First-principles data

[DFT-PBEsol] 2H-AlN, uniaxial strain ε = +0.8% along [112̄0] (remark: without LO-TO splitting): maximum zone-center phonon frequency (no LO-TO splitting) = 713 cm⁻¹ [measured: AlN (F-43m): highest zone-centre phonon 646 cm⁻¹ (film, infrared spectroscopic ellipsometry)]
[PET-OMat-S (machine-learned potential)] rhombohedral AsClHg₂ [R3m]: V/N = 32.2 Å³/atom
[DFT-r2SCAN] monoclinic C₂Ge₂Si₃Sn [Pm], 20 GPa: lattice parameter a = 4.647 Å, unit cell dimension b = 2.989 Å, c = 7.839 Å, crystal density = 5.678 g/cm3, average distance from each atom to its closest neighbor = 2.000 Å
[GLLB-SC] Si7Ge [P-43m]: calculated VBM–CBM gap = 0.73 eV
[DFT-PBEsol] tetragonal YOCl [P4/nmm]: V/N = 16.4 Å³/atom [measured: volume 16.75 Å³/atom (diffraction)]
[HSE06@PBE] BiSbSnTe₄, two-dimensional structure, uniaxially strained in-plane by +1%, normal to a shortest lattice vector: CBM depth below vacuum = 4.27 eV
[DFT-PBEsol] monoclinic CN₂NbW₂ [C2]: shortest C–neighbor distance in the first coordination shell = 2.181 Å, longest C bond length in the first coordination shell = 2.205 Å
[rev-vdW-DF2] SnGe7S2Se6 [Pm], +0.8% biaxial strain in the (001) plane: calculated VBM–CBM gap = 0.75 eV
[LAK] ScGa2AlO6 [Cm] (remark: doubtful: it includes the strain energy of another functional's geometry): ΔEf = -2.81 eV/atom
[GW (G0W0@PBE)] rhombohedral GaP (gallium phosphide) [R3̄m], -1.5% isotropic strain within the (0001) plane: calculated VBM–CBM gap = 1.10 eV [measured: unstrained GaP (zincblende, F-43m): band gap 2.27 eV (300 K, indirect)]
[MACE-MPA-0 (machine-learned potential)] cubic ZnCd₃Te₄ (zinc cadmium telluride) [P4̄3m] (remark: without LO-TO splitting): maximum zone-center phonon frequency (no LO-TO splitting) = 147 cm⁻¹
[DFT-PBEsol] monoclinic Ta₃Mo₂CrN₆ (tantalum molybdenum chromium nitride) [C2/m] (remark: doubtful: it includes the strain energy of another functional's geometry): ΔEf = -0.90 eV/atom
[DFT-PBE] trigonal Al₃AsP₂ [P3m1]: V/N = 21.7 Å³/atom
[rev-vdW-DF2] Sn2CuO3 [P4/nmm]: crystal density = 5.741 g/cm3, average distance from each atom to its closest neighbor = 2.151 Å, lattice parameter a = 3.837 Å, c = 13.71 Å, average Cu-site bond length (4 nearest neighbors) = 1.965 Å
[DFT-r2SCAN] orthorhombic As₂Ca₂OSr₂ [Imm2]: compression modulus = 53 GPa
[DFT-HSE06] PdPtS₂Se₂, two-dimensional structure, biaxial in-plane strain ε = +0.8% (remark: doubtful: the cell may not be fully relaxed): calculated VBM–CBM gap = 1.97 eV
[HSE06@PBE] cotunnite F₂Sr: calculated Eg (direct) = 9.107 eV
[PBE+D3(BJ)] rhombohedral Bi₃SbSe₆ [R3̄m]: compression modulus = 39 GPa
[DFT-PBEsol] B1 InN, keeping the ScN lattice: compression modulus = 305 GPa [measured: unstrained InN (Fm-3m): bulk modulus 170 GPa]
[DFT-PBE] CoNi3Si8 [Cmmm]: V/N = 13.2 Å³/atom
[DFT-PBEsol] rhombohedral SnCdS₂ (tin cadmium sulfide) [R3̄m]: crystal density = 5.624 g/cm3, average distance from each atom to its closest neighbor = 2.763 Å, lattice parameter a = 3.975 Å, c = 19.11 Å, average Sn-site bond length (6 nearest neighbors) = 2.859 Å
[DFT-r2SCAN] orthorhombic Hf₃ZrN₂ (hafnium zirconium nitride) [Amm2], 10 GPa: V/N = 14.8 Å³/atom
[DFT-PBE] cubic BaCu₃Ru₄O₁₂ (barium copper ruthenium oxide) [Im3̄]: net magnetization = 0.17 μB/atom
[DFT-PBEsol] MnP-type PdSn, +0.5% isotropic strain within the (010) plane: longest Sn bond length in the first coordination shell = 2.805 Å, strain along the (010) plane normal = -0.747 %